Simulation summary

Compound & Space group & Case & experiment & Functional & Atomic volume [Å³ per atom] \\
\hline
orthorhombic HfO$_2$ & Pbcn, no. 60 & +0.75% uniaxial strain along [001] & unstrained HfO2 (P21/c): volume 11.53 Å³/atom (diffraction) & r2SCAN meta-GGA & 12 \\
tetragonal CeLu$_2$In$_3$ & P4/mmm, no. 123 & - & - & PBEsol+U & 24 \\
orthorhombic HfZr$_2$Ni$_4$Ge$_4$ & Immm, no. 71 & +0.5% uniaxial strain along [100] & - & r2SCAN meta-GGA & 15 \\
orthorhombic HfZrSe$_{10}$ & Amm2, no. 38 & -2.4% biaxial strain in the (001) plane & - & rVV10 & 26 \\
Ce1 Cu2 Pb2 & I4/mmm & - & - & MS1 & 23 \\
monoclinic C$_2$H$_2$Cl$_4$ & P2$_1$/c, no. 14 & - & volume 18.25 Å³/atom (150 K, diffraction) & r2SCAN+rVV10 & 17 \\
hexagonal ZrCoGe & P6$_3$/mmc, no. 194 & - & - & DFT-LDA & 15 \\
orthorhombic Sb & Imma, no. 74 & - & Sb (R-3m): volume 30.20 Å³/atom (diffraction) & rev-vdW-DF2 & 31 \\